Calculated properties

Rh5Ta3 [Cmmm], +2.4% biaxial strain in the (010) plane by DFT (PBEsol) -> mean atomic volume 15.3 Å³/atom
Pb3STe2 [Immm], +1.5% biaxial strain in the (010) plane by HSE06 hybrid DFT -> mean atomic volume 32.7 Å³/atom
AlNi6Se2 [I4mm] by r2SCAN meta-GGA -> mean atomic volume 13.0 Å³/atom
Mo3Te8V [Pmm2] by DFT-LDA (remark: doubtful) -> mean atomic volume 24.3 Å³/atom
Se4SnTe [C2/m] by PET-MAD-S 1.6+D3(BJ) (machine-learned potential) -> mean atomic volume 26.8 Å³/atom
HfS2SnTe2 [P-3m1], -1% biaxial strain in the (0001) plane by rev-vdW-DF2 -> mean atomic volume 25.7 Å³/atom
Co5Ni2Pt [I4/mmm] by PET-OMat-S (machine-learned potential) -> mean atomic volume 11.5 Å³/atom
Cd2K2PbTe4 [C2/m] by r2SCAN meta-GGA -> mean atomic volume 35.9 Å³/atom
AgNi [Pmma] by DFT (PBEsol) -> mean atomic volume 13.5 Å³/atom
Au2Nb3 [I4/mmm] by HISS+SOC -> mean atomic volume 17.4 Å³/atom [experiment: volume = 17.34 Å³/atom (diffraction)]
gamma-AlTi, +1% uniaxial strain along [001] by MACE-MPA-0 (machine-learned potential) -> mean atomic volume 16.2 Å³/atom
Ba2GeS8SnSr2 [Pm] by HSE06 hybrid DFT -> mean atomic volume 27.9 Å³/atom
O8Sr3Ta2 [R-3m] by r2SCAN meta-GGA -> mean atomic volume 15.8 Å³/atom
Bi2CaLi2Na2 [R-3m] by HSE06 hybrid DFT -> mean atomic volume 26.5 Å³/atom
Al3GaLa2Pt4 [P-4m2] by DFT (PBEsol) -> mean atomic volume 19.1 Å³/atom
Co3GaMn2 [P-3m1] by MACE-MPA-0 (machine-learned potential) -> mean atomic volume 11.8 Å³/atom
epsilon-Cu3Sn [Pmmn] by DFT (PBEsol) -> mean atomic volume 13.8 Å³/atom [experiment: volume = 14.05 Å³/atom (diffraction)]
Cr3Sn [Pm-3n] by r2SCAN meta-GGA -> mean atomic volume 13.4 Å³/atom
Co2NiRu2 [I4mm] by PET-OMat-S (machine-learned potential) -> mean atomic volume 11.9 Å³/atom
AsBiSb2Sc4 [P2/m], at 0.5 GPa by r2SCAN meta-GGA -> mean atomic volume 24.5 Å³/atom
CoCu2La2NiSi4 [P4mm], -1.5% biaxial strain in the (110) plane by PET-OMat-S (machine-learned potential) -> mean atomic volume 16.4 Å³/atom
Ti4InSn [P-6m2] by r2SCAN meta-GGA -> mean atomic volume 18.3 Å³/atom
Bi2Pb7 [P-31m] by PET-OMAD-S (machine-learned potential) -> mean atomic volume 30.1 Å³/atom
In5P2Sb3 [Immm] by r2SCAN meta-GGA -> mean atomic volume 25.2 Å³/atom
B6GaN8Y [Pmm2], at 1 GPa by GFN1-xTB (tight binding) (remark: doubtful: it relaxed to a cell whose proportions differ from the given one's by over 8%) -> mean atomic volume 8.9 Å³/atom
AgAl2CuHg4 [R-3m] by PET-OMat-S (machine-learned potential) -> mean atomic volume 20.3 Å³/atom
Ca2O6RuY [C2/m] by HSE06 hybrid DFT (remark: not the ground state) -> mean atomic volume 12.8 Å³/atom
BiLa6SbSe6 [Cm] by MACE-MPA-0 (machine-learned potential) -> mean atomic volume 36.6 Å³/atom
Bi2P2ScTi3 [P3m1] by r2SCAN meta-GGA -> mean atomic volume 19.7 Å³/atom
Hf6N2TiZr [P4/mmm], P4/mmm order with 67% unlike pairs by r2SCAN meta-GGA -> mean atomic volume 17.9 Å³/atom
BiGd2O2 [I4/mmm], -1% biaxial strain in the (001) plane by r2SCAN meta-GGA -> mean atomic volume 20.6 Å³/atom
AuNaTe2 [C2/m], +1% biaxial strain in the (001) plane by r2SCAN meta-GGA -> mean atomic volume 32.0 Å³/atom